Simulation summary

Experiment gives Mg2SiO4 (forsterite, Pnma) a band gap of 8.4 eV (single crystal). With MS2, we obtain for dimagnesium silicate (Fd-3m) a theoretical smallest direct gap of 5.572 eV.

In experiments on MoWSe4 (alloy, P63/mmc), the smallest direct gap is 1.56 eV (optical absorption at room temperature). Calculations on MoWSe4 (P-6m2) with revTPSS yield a theoretical smallest direct gap of 1.288 eV.

Measurements on BP (F-43m) find a smallest direct gap of 4.25 eV (film, photo- and electroreflectance). With GW (G0W0 from PBEsol), we obtain for zinc-blende BP (F-43m) (-1% uniaxial strain along [110]) a theoretical smallest direct gap of 4.131 eV.

Calculations on La2SbF2Cl (P4mm) (on the lattice of La2AsF2Cl) with HSE06 yield a theoretical smallest direct gap of 0.491 eV.

As measured, As2Se3 (phase not stated) has a smallest direct gap of 2.0 eV (single crystal, 300 K, optical absorption). Calculations on arsenic(III) selenide (C2/m) with optB88-vdW yield a theoretical smallest direct gap of 0.668 eV.

Calculations on Cd2ZnF6 (Immm) with HSE06@PBE yield a theoretical smallest direct gap of 5.370 eV.

As measured, MgGeN2 (Pna21) has a band gap of 4.28 eV (film, optical transmittance). Calculations on orthorhombic magnesium germanium nitride with PBEsol yield a theoretical smallest direct gap of 2.764 eV.

With GW (G0W0 from PBEsol), we obtain for Na3LiI4 (P-43m) a theoretical smallest direct gap of 6.060 eV.

With HSE06@PBE, we obtain for KAsSiO (R3m) a theoretical smallest direct gap of 1.415 eV.

With HSE06@PBE, we obtain for cubic rubidium trifluorozincate (+0.5% biaxial strain in the (111) plane) a theoretical smallest direct gap of 6.991 eV.

With HSE06, we obtain for TiNF (F-43m) (on the lattice of HfNF) a theoretical smallest direct gap of 3.327 eV.

With PBE, we obtain for La2TiO5 (Pnma) (-3% uniaxial strain along [100], other dimensions held) a theoretical smallest direct gap of 3.525 eV.

Experimentally, unstrained GeO2 (rutile, P42/mnm) has a band gap of 4.68 eV. With PBEsol, we obtain for GeO2 (Pccn) (+1.5% biaxial strain in the (001) plane) a theoretical smallest direct gap of 2.839 eV.

With HSE06@PBE, we obtain for Al4PAs3 (Pmm2) a theoretical smallest direct gap of 2.080 eV.

When BN (hexagonal (layered), P63/mmc) is measured, the smallest direct gap is 6.42 eV (film, 300 K, photocurrent excitation spectroscopy). Calculations on h-BN (P63/mmc) (at 4 GPa) with GW (G0W0 from LDA) yield a theoretical smallest direct gap of 4.526 eV.

With r2SCANh, we obtain for CdHgCl4 (P-4m2) a theoretical smallest direct gap of 3.086 eV.

In the lab, unstrained AlP (zincblende, F-43m) shows a smallest direct gap of 3.62 eV (298 K). With GW (G0W0 from PBE), we obtain for B3 aluminium phosphide (on the lattice of GaP) a theoretical smallest direct gap of 4.052 eV.

Calculations on AuSbW2O8 (P2) with RPBE yield a theoretical smallest direct gap of 1.437 eV.

Calculations on Cd5HgS6 (P3m1) (+3.38% shear strain between [0001] and [11-20]) with LDA yield a theoretical smallest direct gap of 0.463 eV.

With HSE06@PBE, we obtain for WMoO6 (P4mm) (+1% biaxial strain in the (001) plane) a theoretical smallest direct gap of 1.801 eV.

In experiments on PbBr2 (Pnma), the optical gap is 3.97 eV (8 K, polarized reflectance). With WC, we obtain for lead dibromide (Cmce) (remark: doubtful: a label or description may not fit the structure that was computed) a theoretical smallest direct gap of 2.469 eV.

With HSE06@PBE, we obtain for Bi2InGaO6 (P-6m2) a theoretical smallest direct gap of 3.067 eV.

With PBEsol+D3, we obtain for MgSrO4 (I422) a theoretical smallest direct gap of 2.694 eV.

Experimentally, Al0.5In0.5N (alloy, wurtzite, P63mc) has an optical gap of 2.56 eV (film, sputtered on sapphire, degenerate n-type 10^20-10^21 cm-3, Burstein-Moss shifted). Calculations on AlInN2 (R-3m) (+1.5% uniaxial strain along [0001]) with HSE06@PBE yield a theoretical smallest direct gap of 3.533 eV.